Computed values

Crystal & Symmetry & System & Functional & Remark & Ionization potential [eV] & experiment \\
\hline
Cs2Ga2Br3Cl3 & Fmm2 & (110) surface, 15.0 Å film & r2SCAN & - & 5.68 & - \\
AgAlS2 & P3m1 & (11-20) surface, 15.7 Å film & PBEsol & - & 5.79 & - \\
Sb & - & (0001)-cut slab, about 11 Å thick, with bismuth in place of the outermost antimony & PBE & - & 4.00 & - \\
GeBiSbTe4 & R3m & sheet, 1 layer & LDA & doubtful & 5.40 & - \\
ordered GeS$_{0.5}$Se$_{0.5}$ & - & neutral antisite S on the Se sublattice (S$_{\mathrm{Se}}$) in a sheet, cell size N$_{atoms}$ = 32 & PBEsol & - & 4.78 & - \\
tetragonal ordered Ga$_{0.2}$Al$_{0.8}$P(100) slab & I$\bar{4}$m2, tetragonal & 5.8-Å-thick slab & revPBE+D3(BJ) & - & 5.51 & - \\
ordered W$_{0.5}$Mo$_{0.5}$O$_{2}$ & - & freestanding sheet & PBEsol & - & 6.48 & - \\
ScCu2GaO4 & P-3m1 & (11-20) surface, 7.7 Å film & HSE06 & - & 4.94 & - \\
InGaSe2 & - & sheet & vdW-DF-C09 & doubtful & 6.13 & - \\
orthorhombic CoCdF$_{4}$(010) slab & Cmmm, orthorhombic & 6.9-Å-thick slab & RPBE & - & 5.44 & - \\
wurtzite ZnO & P63mc & (10-10) surface, 11.4 Å film & PBEsol & - & 5.82 & ionisation energy = 7.82 eV ((10-10) face) \\
monoclinic BiSb$_{3}$Se$_{2}$Te$_{4}$ & Cm, monoclinic & freestanding sheet, 1 monolayer & revPBE+D3(BJ) & - & 4.98 & - \\
BiSb3 & R3m & (11-20) surface, 8.8 Å film & PBE+D3 & - & 4.10 & - \\
zinc-blende BiGa(110) slab & - & 8.9-Å-thick slab & LDA & - & 4.09 & - \\
ordered As$_{2}$Se$_{0.5}$S$_{2.5}$ & - & freestanding sheet & LDA & - & 5.60 & - \\
rhombohedral NbSiC$_{2}$(11$\bar{2}$0) slab & R3m, rhombohedral & 6.4-Å-thick slab & PBE & - & 4.09 & - \\
SnSiO4 & Cmmm & (010) surface, 15.9 Å film & r2SCAN & - & 7.42 & - \\
monoclinic PbCaF$_{4}$(010) slab & P2$_{1}$/m, monoclinic & 5.6-Å-thick slab & PBEsol+D3 & - & 6.18 & - \\
monoclinic TaAlO$_{4}$(100) slab & C2/m, monoclinic & 17.4-Å-thick slab & PBEsol & - & 7.62 & - \\
r-BN & - & freestanding sheet, 2L & LDA & doubtful & 6.11 & - \\
rhombohedral ordered InTe$_{0.5}$Se$_{0.5}$ & R3m, rhombohedral & freestanding sheet, 2L & HSE06@PBE & doubtful & 5.36 & - \\
β-Si$_{3}$N$_{4}$(0001) slab & - & 4.3-Å-thick slab & PBEsol+D3(BJ) & - & 5.79 & - \\
In$_{6}$Te$_{2}$SSe$_{3}$ & - & freestanding sheet & HSE06@PBE & doubtful & 6.10 & - \\
hexagonal La$_{2}$O$_{2}$S(11$\bar{2}$0) slab & - & 6.1-Å-thick slab & PBE+D3 & - & 3.85 & - \\